Calculated properties

With r2SCAN meta-GGA, we obtain for Al4FeMn3 (space group I4/mmm) a shear modulus G of 77 GPa and a tensile modulus of 185 GPa.
Calculations on V3KO8 (space group P21/m) with DD-r2SCANH yield a DD-r2SCANH minimum direct gap minus fundamental gap of 0.16 eV.
Calculations on a (01-12)-oriented Sn3SrCs4Se9 surface (space group R3) with r2SCAN+rVV10 (remark: perhaps lowered by a distortion) yield a surface energy per unit area of 0.5 J/m^2.
Calculations on AlMn4GeC2 (space group P-6m2) with r2SCAN+rVV10 yield a bulk modulus of 175 GPa.
With r2SCAN meta-GGA, we obtain for IrYO4 (space group P21/c) a bulk modulus of 128 GPa.
Calculations on a (01-12)-oriented AlCo2 surface (space group P-3m1) with r2SCAN meta-GGA yield a H adsorption energy (r2SCAN) of -0.77 eV, an O adsorption energy (r2SCAN) of -1.11 eV and a hydrogen adsorption energy minus oxygen adsorption energy with the r2SCAN meta-GGA functional of 0.35 eV.
Calculations on CsCl-type AgLi (space group Pm-3m) with r2SCAN meta-GGA yield a crystallographic density D_x of 6.14 g/cm^3, a ΔE vs. competing phases of 11 meV atom⁻¹, a cohesive energy E_c of 2.38 eV atom⁻¹ and a Fermi-level density of states of 0.28 per eV per atom. In the lab, it shows a density of 5.99 g/cm³ (CsCl type).
With r2SCAN meta-GGA, we obtain for a (001)-oriented Ru2ZrY surface (space group P4/mmm) a surface energy per unit area of 2.1 J/m^2.
With r2SCAN meta-GGA, we obtain for a single lead impurity atom in NbGe (space group P213) a lead heat of solution of 1.63 eV, a heat of solution of lead at its solubility limit of 1.63 eV and a Pb solute misfit volume ΔV of 8.7 Å³.
Calculations on Ag2CdSnSe2S2 (space group C2) with HSE06 hybrid DFT yield a theoretical E_g (direct) of 1.02 eV and a theoretical E_g (with SOC) of 0.99 eV.
Calculations on a (210)-oriented MnP-type FeAs surface (space group Pnma) with r2SCAN meta-GGA yield an E_vac − E_F of 4.7 eV.
Calculations on Ca5Pt3 (space group I4/mcm) with r2SCAN+rVV10 yield a formation enthalpy of -0.8 eV atom⁻¹.
Calculations on DySeF (space group P4/nmm) (start: r²SCAN) with GW (G0W0 from r2SCAN) (remark: 4f levels left out) yield a theoretical energy band gap of 2.3 eV.
Calculations on Ni4GeB (space group P21/m) with r2SCAN meta-GGA yield a formation enthalpy of -0.2 eV atom⁻¹.
With r2SCAN meta-GGA, we obtain for Rb3SbS3 (space group P213) a net magnetic moment μ of 0.0 Bohr magnetons per atom.
Calculations on ThCoSi2 (space group Cmcm) with r2SCAN meta-GGA yield a shear modulus G of 80 GPa and a tensile modulus of 204 GPa.
Calculations on La2AlGe3 (space group Imm2) with r2SCAN meta-GGA yield a bulk modulus of 70 GPa.
With PBEsol against the same mixture relaxed again, we obtain for LaZnC (space group C2/m) (compare: mixture) a PBEsol decomposition energy ΔE_decomp (compound minus competing-phase mixture) of 21 meV atom⁻¹.
With r2SCAN+U, we obtain for cavoite (V3CaO7) (remark: the magnetic order is undecided) a largest local moment of 0.71 μ_B, a magnetisation μ_0M of 0.00 T and a ferromagnetic stabilization energy relative to the lowest competing magnetic order of -1 meV per magnetic atom.
With HSE06 hybrid DFT, we obtain for red ZnP2 a V/N of 20 Å³ per atom. Experiment gives it a volume of 19.82 Å³/atom (diffraction).
With r2SCAN meta-GGA, we obtain for a H interstitial defect in CoHf2P (space group P21/m) a total magnetic moment of the cell with one extra H atom relative to the pristine cell of 0.00 μ_B.
Calculations on a (20-21)-oriented Al2NiZr6 surface (space group P-62m) (no spin) with r2SCAN meta-GGA yield a surface energy per unit area of 1.8 J/m^2.
Calculations on Ga8Co2Tc (space group Cmmm) with r2SCAN meta-GGA yield a V/N of 16 Å³ per atom.
With r2SCAN+rVV10, we obtain for Pd3SnP16F48 (space group R3m) a formation enthalpy of -2.4 eV atom⁻¹.
Calculations on Ge2VO6 (space group C2/c) with r2SCAN+U yield a formation enthalpy of -2.0 eV atom⁻¹.
Calculations on Al6MgO10 (space group Cm) with DD-RSH-CAM yield a theoretical energy band gap of 7.7 eV.
Calculations on Ti5GeN4 (space group P63/mmc) with r2SCAN meta-GGA yield a V/N of 11 Å³ per atom.
With r2SCAN+U+rVV10, we obtain for a (-111)-oriented Ni2BiSbO6 surface (space group P-1) a surface energy per unit area of 1.3 J/m^2.
With r2SCAN meta-GGA, we obtain for a (013)-oriented MoW2NbB4 surface (space group Amm2) a surface energy per unit area of 2.9 J/m^2.
With HSE06 hybrid DFT, we obtain for Si2Se (space group Cmcm) a theoretical E_g (direct) of 0.50 eV and a theoretical E_g (with SOC) of 0.49 eV.
With DFT (r2SCAN), we obtain for inverse trirutile Cr2WO6 (space group P42/mnm) (start: r²SCAN) a starting DFT (r2SCAN) gap for G0W0 of 1.19 eV.
With r2SCAN meta-GGA, we obtain for a (100)-oriented filled β-Mn-type Re2Mo3C surface an E_vac − E_F of 4.4 eV.